Calculated properties

[rev-vdW-DF2] Bi3TeS2 (space group P-3m1, trigonal): average volume per atom = 29.9 Å^3/atom
[MACE-MPA-0 (machine-learned potential)] MnNi2Ga3 (space group P4/mmm, tetragonal) (remark: not the ground state): average volume per atom = 12.9 Å^3/atom
[MACE-MPA-0 (machine-learned potential)] antiperovskite Ba3SnO, under uniaxial strain of -1.5% in the [001] direction: average volume per atom = 32.9 Å^3/atom; vs observed: unstrained Ba3SnO (Pm-3m): volume = 32.34 Å³/atom (diffraction)
[r²SCAN+D4] C28H12F4N4O2S2 (space group P-1, triclinic), P = 4 GPa: average volume per atom = 9.3 Å^3/atom; vs observed: C28H12F4N4O2S2 (P-1) at ambient pressure: volume = 11.58 Å³/atom (298 K, diffraction)